Calculated properties

ThO₂ [Pnma] | DFT-HSE06 | computed minimum direct band gap 5.10 eV | crystallographic density Dx 10.76 g/cm^3 | ΔE vs. competing phases 148 meV per atom [observed: ThO2 (Fm-3m): band gap = 5.5 eV (approximate); ThO2 (face-centred cubic, Fm-3m): density = 10 g/cm³]
BaSiF₆ [P6₃mc] | DFT-r2SCAN | magnetic moment 0.00 μB per atom
HgPtCl6 [R-3] | r2SCAN+rVV10 | computed minimum direct band gap 1.50 eV
Ta₃SI₇ [Cm] | r2SCAN+rVV10 | mean atomic volume 30.5 Å³ per atom
Ba2AcBiO6 [Fm-3m] | DFT-HSE06 | computed minimum direct band gap 4.22 eV | crystallographic density Dx 7.49 g/cm^3 | ΔE vs. competing phases 52 meV per atom
AsI3 [C2/c] | r2SCAN+D4 | mean atomic volume 39.9 Å³ per atom [observed: AsI3 (R-3): volume = 40.19 Å³/atom (diffraction)]
CsRuO₃ [Pbcm] | DFT-r2SCAN | magnetic moment 0.20 μB per atom
KCuTe [P4/nmm] | DFT-r2SCAN | magnetic moment 0.00 μB per atom